Computed values

VO2 (vanadium dioxide) [Pa-3, no. 205], at the lattice parameters of SnO2 by HSE06 => largest spin moment on one atom 1.178 μB
SrFeBi2O6 [R3, no. 146] by PBEsol+U => largest spin moment on one atom 4.086 μB
AgSnZnMnSe4 [C2, no. 5], magnetic configuration: parallel by HISS => largest spin moment on one atom 4.297 μB
VSnNbS6 [R3] by LDA => largest spin moment on one atom 0.000 μB
CdLa2MnO6 [R3], R3 order with 43% unlike pairs by PBEsol => largest spin moment on one atom 2.524 μB, energy relative to the R-3 order 72.92 meV/atom
FeNb2TeS5 [Cm, no. 8] by HISS => largest spin moment on one atom 2.701 μB
magnetite (Fe3O4) [Fd-3m], +2% uniaxial strain along [110], other dimensions held by HSE06 => largest spin moment on one atom 4.045 μB; vs lab value: unstrained Fe3O4 (Fd-3m): ordered moment 3.7 μB (powder, for Fe, 298 K, B (octahedral) site, room temperature uncertain)
Sr2RuFeS6 [C2/m, no. 12] by HSE12 => largest spin moment on one atom 3.864 μB
UAuP2 [I4/mmm, no. 139] by PBEsol+SOC (remark: doubtful) => largest spin moment on one atom 0.037 μB
Y5Rh2O12 [C2/m, no. 12], 4 GPa by HSE06 => largest spin moment on one atom 0.819 μB
ErAl2 (erbium dialuminide) [Fd-3m, no. 227], +2.4% biaxial strain in (001), no Poisson relaxation by PBEsol => largest spin moment on one atom 2.472 μB, mean in-plane stress, positive in tension 3.517 GPa; vs lab value: unstrained ErAl2 (Fd-3m): ordered moment 8.3 μB (for Er, neutron powder diffraction)
CsCrSb2S7 [C2, no. 5], magnetic configuration: parallel by TASK => largest spin moment on one atom 2.949 μB
MnPdPtO6 [P-31c, no. 163], ferromagnetic by PBEsol => largest spin moment on one atom 2.722 μB
double perovskite LiLa2RuO6, +2% [100] uniaxial strain by HSE06 => largest spin moment on one atom 2.131 μB; vs lab value: unstrained LiLa2RuO6 (P21/c): ordered moment 2.2 μB (powder, for Ru, neutron diffraction)
C20H16Br4FeS8Se8 [P-1, no. 2], -0.5% [010] uniaxial strain by HSE06+D3(BJ) => largest spin moment on one atom 4.027 μB
MnC18N5H16O4 [P-1, no. 2], uniaxial strain ∥ [001]: +4.5%, transverse dimensions constant by HSE06 => largest spin moment on one atom 3.435 μB
CuSO4 (copper sulfate) [I-4, no. 82] by AM05 => largest spin moment on one atom 0.552 μB; vs lab value: CuSO4 (Pnma): ordered moment 0.83 μB (for Cu, 4.2 K)
O (oxygen) [P41212, no. 92] by HSE06+D3(BJ) => largest spin moment on one atom 0.835 μB
MnS2 [P-3m1], +3.6% biaxial strain in the (0001) plane by HSE12s => largest spin moment on one atom 3.875 μB; vs lab value: unstrained MnS2 (Pa-3): ordered moment 5 μB (for Mn, 4.2 K)
MnAgF6 [R-3, no. 148] by LDA => largest spin moment on one atom 2.399 μB
SrCuTeO6 [P312, no. 149] by HSE06 => largest spin moment on one atom 0.688 μB
MnRe2O8 [P-3m1], +0.5% biaxial strain in the (0001) plane by r²SCAN+rVV10 (remark: not the ground state) => largest spin moment on one atom 4.288 μB, energy relative to the unstrained cell 0.131 meV/atom, mean in-plane stress, positive in tension 0.271 GPa
CsErS2 [R-3m, no. 166] by PBEsol => largest spin moment on one atom 2.780 μB
Mg5MnS6 [C2/m, no. 12] by revTPSS => largest spin moment on one atom 4.316 μB
IrCr2SbO8 [Cmmm, no. 65], -1.5% [001] uniaxial strain by HSE06 (remark: doubtful) => largest spin moment on one atom 2.788 μB
Y5Mo2O12 [C2/m, no. 12], +3% [100] uniaxial strain by r2SCAN => largest spin moment on one atom 0.340 μB, energy relative to the unstrained cell 8.234 meV/atom, uniaxial stress, positive in tension 6.857 GPa
LaMoO4 [I41/amd, no. 141], at the lattice parameters of GdMoO4 by HISS => largest spin moment on one atom 0.443 μB
Cs2ReF2I4 [I4/mmm, no. 139] by PBEsol => largest spin moment on one atom 2.330 μB
LiCrO2 (lithium chromium oxide) [C2/m, no. 12] by PBEsol => largest spin moment on one atom 2.607 μB; vs lab value: LiCrO2 (R-3m): ordered moment 2.68 μB (for Cr, neutron diffraction)
Cr2Se2ClI [Pmm2, no. 25], +1% isotropic strain within the (001) plane by r²SCAN+rVV10 => largest spin moment on one atom 3.164 μB, energy relative to the unstrained cell 1.829 meV/atom, mean in-plane stress, positive in tension 1.218 GPa
FeSCl7 [P1] by r²SCAN+D3(BJ) => largest spin moment on one atom 3.879 μB
NiWO4 [P2/c], spins up-up-down-down by PBEsol+U => largest spin moment on one atom 1.798 μB, energy relative to the parallel start -2.789 meV per Ni atom; vs lab value: NiWO4 (P2/c): ordered moment 2.25 μB (for Ni, by neutron diffraction, on a single crystal)